ordered Zr$_{0.2}$Hf$_{0.8}$N [R-3m] | MACE-MPA-0 (machine-learned potential) | volume per atom: 11.8 Å³/atom
RuNiGe$_{4}$ [R-3m], +3% biaxial strain in the (11-20) plane | GGA-PBE | volume per atom: 17.1 Å³/atom
PtCuAl [F-43m] | PET-OMat-S (machine-learned potential) | volume per atom: 16.8 Å³/atom
Cu4OCl2 [I4/mmm], at 9 GPa | GGA-PBEsol | volume per atom: 13.1 Å³/atom
Y$_{5}$Pb$_{3}$ [P6$_{3}$/mcm], +1% biaxial strain in the (10-10) plane | GGA-PBEsol | volume per atom: 28.8 Å³/atom
Ba$_{2}$TiRuO$_{6}$ [C2/m] | GGA-PBE | volume per atom: 13.6 Å³/atom
NbMoCr$_{2}$Al$_{2}$C$_{2}$ [P3m1] | SevenNet-l3i5 (machine-learned potential) | volume per atom: 12.8 Å³/atom
SrPd5 [P6/mmm] | GGA-PBEsol | volume per atom: 18.1 Å³/atom; vs expt.: volume 18.66 Å³/atom (diffraction)
SrPbRu2O6 [I-42m] | GGA-PBEsol | volume per atom: 12.0 Å³/atom
InCuO [Cmme] | GGA-PBEsol | volume per atom: 17.0 Å³/atom
Hf7Nb2 [P-6m2] | GGA-PBE | volume per atom: 21.5 Å³/atom
ScGa2N3 [P3m1] | GGA-PBE | volume per atom: 12.7 Å³/atom
CaTaO$_{3}$ [Pm-3m], -1.5% uniaxial strain along [110] | GGA-PBEsol | volume per atom: 12.6 Å³/atom
NbMoSe$_{2}$S$_{2}$ [P3m1] | GFN1-xTB (tight binding) | volume per atom: 17.9 Å³/atom
Ni$_{3}$Cu$_{5}$ [P2/m], -0.75% biaxial strain in the (010) plane | SevenNet-0 (machine-learned potential) | volume per atom: 11.3 Å³/atom
antifluorite K$_{2}$ReBr$_{6}$ [Fm-3m] | CHGNet 0.3.0 (machine-learned potential) (remark: not the ground state) | volume per atom: 33.1 Å³/atom; vs expt.: volume 31.65 Å³/atom (diffraction)
Sn3Se2Te [I4/mmm] | GGA-PBE | volume per atom: 29.4 Å³/atom
B$_{2}$AlP$_{2}$As [P3m1], +2.4% uniaxial strain along [0001] | TPSS | volume per atom: 15.6 Å³/atom
PdNi$_{6}$AuIn$_{4}$ [Pmm2], -0.8% biaxial strain in the (001) plane | SevenNet-0 (machine-learned potential) | volume per atom: 16.6 Å³/atom
Hg2CuP [Cmcm] | GGA-PBEsol | volume per atom: 18.9 Å³/atom
CsMnP [P4/nmm], spins ferromagnetic | GGA-PBEsol | volume per atom: 29.2 Å³/atom; vs expt.: CsMnP (P4/nmm): volume 26.67 Å³/atom (diffraction)
ZrAu$_{2}$ [I4/mmm] | PET-OMat-S (machine-learned potential) | volume per atom: 19.0 Å³/atom
ordered NbAs$_{0.5}$P$_{0.5}$ [Pc], +1% uniaxial strain along [010] | CHGNet 0.3.0+D3(BJ) (machine-learned potential) | volume per atom: 16.4 Å³/atom
TeMoO6 [P4/mbm] | LDA | volume per atom: 12.6 Å³/atom